crystal, space group, system, method, result, expt.
Ba2MnPt3Sn4, P-4m2, "neutral Mn-on-Pt antisite (5-fold site), 30-atom cell, from the pure elements", r2SCAN, formation energy E_f 1.58 eV, -
tetragonal PtPd3, "I4/mmm, No. 139", "(100) surface plane, 7.8 Å thick film", HSE06, calculated E_gap 0.00 eV, -
hexagonal LiO, P63/mmc, "Cu substituting for Li (site 2 of 2), 6.25% Cu", r2SCAN, calculated max. energy gap near EF 1.606 eV; calculated gap between the highest occupied and lowest unoccupied levels 0.000 eV, "undoped LiO (P63/mmc): optical gap 3.0 eV (powder, 295 K, UV/Vis diffuse reflectance)"
rhombohedral Y8FeSb3Te3Se, "R-3m, No. 166", -, PBEsol, density of states within about 0.4 eV of the Fermi energy 0.560 states/eV per atom; Y8FeSb3Te4–Y8FeSb3Se4 mixing energy (R-3m endmembers as reference) 42.45 meV/atom, -
UNi2P2, I4/mmm, "Pd substituting for Ni, 1 in 10", AM05, density of states within about 0.4 eV of the Fermi energy 1.358 states/eV per atom; spin polarization near the Fermi level 38.99 %; net spin magnetisation per cell 7.48 Bohr magnetons; maximum atom-resolved spin moment 1.402 Bohr magnetons, -
monoclinic Rb2CoI4, "P2_1/m, No. 11", "neutral Rb vacancy (11-fold site), supercell of 28 atoms", LDA+U, net spin magnetisation per cell 11 Bohr magnetons; maximum atom-resolved spin moment 2.397 Bohr magnetons, -
FePd4CoPt3, Cm, -, MACE-MPA-0 (machine-learned potential), heat of formation -0.07 eV/atom, -
tetragonal Ba2Mn2Al5In, "I4/mmm, No. 139", -, r2SCAN, heat of formation -0.11 eV/atom, -